Computed values

monoclinic Mg$_{4}$ZnSeTe$_{4}$ in Cm, No. 8 / DFT (PBEsol) / atomic volume 30.7 Å³ per atom
orthorhombic HfSnMgN in Cmcm, No. 63, cell parameters taken from HfSnZnN / MS-B86bl / density of states within about 0.2 eV of the Fermi energy 0.333 states/eV per atom
tetragonal Sc$_{2}$TiZnN in P4/mmm, No. 123, -1.5% axial strain in the [001] direction / PET-OMat-S (machine-learned potential) / atomic volume 15.8 Å³ per atom
rhombohedral ZnPbSSe in R3m, No. 160 / DFT (PBEsol) (remark: doubtful: the cell is unstable against strain in DFT) / C$_{11}$ 70.37 GPa / C$_{12}$ 54.77 GPa / C$_{13}$ 18.28 GPa / C$_{33}$ 18.19 GPa / C$_{44}$ 0.05 GPa
elpasolite Cs$_{2}$NaYbCl$_{6}$ / mBEEF (remark: doubtful) / m$_{h}$* (harmonic average over directions) 2.072 m₀
AuCuIn2Si4 in P3m1 / PET-MAD-S 1.6 (machine-learned potential) / lowest zone-centre optic mode frequency (negative when imaginary) 29.84 cm^-1
tetragonal Sr$_{2}$Mn$_{3}$Bi$_{2}$O$_{2}$ in I4/mmm, No. 139, without spin polarization / DFT (PBEsol) / density of states within about 0.4 eV of the Fermi energy 1.120 states/eV per atom
L12 Fe$_{3}$Ge / TPSS / density of states within about 0.2 eV of the Fermi energy 0.765 states/eV per atom / average Fermi velocity 2.789 10⁵ m/s / spin polarization ratio near the Fermi energy -24.83 % / max. atomic spin moment m$_{s}$ 2.261 μ_B [observed: ordered moment = 2.2 μB (for Fe, magnetization and Mossbauer spectroscopy)]